{"compound": "B-ditantalum pentoxide", "system": "+2.4% biaxial strain parallel to (001)", "method": "r²SCAN", "lattice constant a [Å]": 13.15, "b lattice parameter [Å]": 4.990, "c-axis lattice parameter [Å]": 5.444, "mass density [g/cm^3]": 8.463, "mean nearest-neighbour distance [Å]": 1.911, "shortest Ta–neighbor distance in the first coordination shell [Å]": 1.852, "experiment": "Ta2O5 (C2/c): a = 12.785, b = 4.854, c = 5.528 Å (X-ray powder diffraction, on the paper's own axes); unstrained Ta2O5 (tantite): density = 8.45 g/cm³ (calculated from X-ray cell)"}
{"compound": "cubic MgZn3S4", "space_group": "#221", "method": "GGA-PBEsol", "lattice constant a [Å]": 5.062, "mass density [g/cm^3]": 4.464, "mean nearest-neighbour distance [Å]": 2.531, "shortest S–neighbor distance in the first coordination shell [Å]": 2.531, "first-shell S bond distance (max.) [Å]": 2.531}
{"compound": "rhombohedral Al2AsSb", "space_group": "#160", "method": "PBE+D3(BJ)", "E_form [eV per atom]": -0.21}
{"compound": "tetragonal InGa2AsSb2", "space_group": "#119", "system": "uniaxially strained by -0.5% along [100]", "method": "LDA", "calculated band gap [eV]": 0.00}
{"compound": "α-hafnium metal", "system": "at 1.5 GPa", "method": "GGA-PBE", "average volume per atom [Å^3/atom]": 22.3, "experiment": "Hf (P63/mmc) at ambient pressure: volume = 22.38 Å³/atom (diffraction)"}
{"compound": "IrCo2Ni", "space_group": "P3m1", "method": "GGA-PBE", "remark": "doubtful: it includes the strain energy of another functional's geometry", "E_form [eV per atom]": 0.07}
{"compound": "Mg4HfSiO8", "space_group": "C2/m", "system": "at 12 GPa", "method": "GGA-PBE", "electron effective mass [m0]": 0.46}
{"compound": "tetragonal PbGeSi14", "space_group": "#111", "method": "HSE", "calculated minimum direct band gap [eV]": 0.539}
{"compound": "rhombohedral In2Ga2PSb3", "space_group": "#160", "method": "PET-OMAD-S (machine-learned potential)", "lowest q = 0 optical phonon frequency ν_opt (minus sign if imaginary) [cm⁻¹]": 28.25}
{"compound": "MoSi2-type Cr2Al", "system": "ε = +2% along [110], all other strain components zero", "method": "GGA-PBEsol", "calculated band gap [eV]": 0.00}
{"compound": "tetragonal Cu2HgSiSe4", "space_group": "#82", "system": "-2.4% biaxial strain parallel to (001)", "method": "MACE-MPA-0+D3(BJ) (machine-learned potential)", "strain energy [meV atom⁻¹]": 4.299, "average in-plane stress (σxx + σyy)/2 (tensile > 0) [GPa]": -1.293}
{"compound": "δ-GaSe", "space_group": "P63mc", "system": "-2.4% biaxial strain in the (0001) plane", "method": "PBE+D3(BJ)", "remark": "without LO-TO splitting", "highest-frequency Γ mode without LO–TO splitting [cm⁻¹]": 312, "experiment": "unstrained GaSe (ε, P-6m2): highest zone-centre phonon = 307.8 cm⁻¹ (single crystal, 298 K, A1', highest Raman-active mode, Raman scattering)"}
{"compound": "rhombohedral Ta6NbC7", "space_group": "#166", "system": "at 6 GPa", "method": "GGA-PBEsol", "volumetric strain [%]": -1.682}
{"compound": "cubic GaAl3N4", "space_group": "#215", "method": "GW (G₀W₀@PBEsol)", "calculated band gap [eV]": 4.80, "experiment": "Al0.75Ga0.25N (alloy, wurtzite, P63mc): band gap = 5.25 eV (film, 300 K, deep-UV photoluminescence)"}
{"compound": "trigonal MgZn5O6", "space_group": "#156", "method": "LDA", "average volume per atom [Å^3/atom]": 11.4}
{"compound": "cubic CaMgGe", "space_group": "#216", "system": "-3% biaxial strain parallel to (111)", "method": "GW (G₀W₀@PBE)", "calculated minimum direct band gap [eV]": 1.526}
{"compound": "half-Heusler ErNiSb", "space_group": "F-43m", "method": "GGA-PBEsol", "average volume per atom [Å^3/atom]": 20.4, "experiment": "volume = 20.55 Å³/atom (diffraction)"}
{"compound": "GeSiO4", "space_group": "F-43m", "system": "on the lattice of ZrSiO4", "method": "HSE", "calculated band gap [eV]": 3.27}
{"compound": "Mo4InS8", "space_group": "F-43m", "method": "GGA-PBEsol", "net spin moment [μB per atom]": 0.06}
{"compound": "tetragonal Ba2ZrTiO6", "space_group": "#123", "system": "-3% biaxial strain parallel to (001)", "method": "GGA-PBE", "average volume per atom [Å^3/atom]": 13.6}
{"compound": "tetragonal Hf2ZrTiO8", "space_group": "#111", "system": "-1.2% biaxial strain parallel to (001)", "method": "HSEsol", "calculated minimum direct band gap [eV]": 5.117}
{"compound": "orthorhombic FeCo2Pt", "space_group": "#25", "system": "ε = +2.4% along [010], all other strain components zero", "method": "GGA-PBEsol", "DOS near EF (about ±0.2 eV) [states/eV per atom]": 0.941, "near-EF spin polarization [%]": -61.06, "largest atomic spin magnetic moment [μB]": 2.737, "strain energy [meV atom⁻¹]": 8.339, "uniaxial tensile stress (negative in compression) [GPa]": 9.124}
{"compound": "aluminium nitride (AlN)", "system": "-1.5% biaxial strain parallel to (0001)", "method": "GW (G₀W₀@PBE)", "calculated band gap [eV]": 5.84, "experiment": "unstrained AlN (2H, P63mc): band gap = 6.2 eV (direct)"}
{"compound": "tetragonal InBP2", "space_group": "#115", "method": "revPBE", "remark": "without LO-TO splitting", "highest-frequency Γ mode without LO–TO splitting [cm⁻¹]": 627}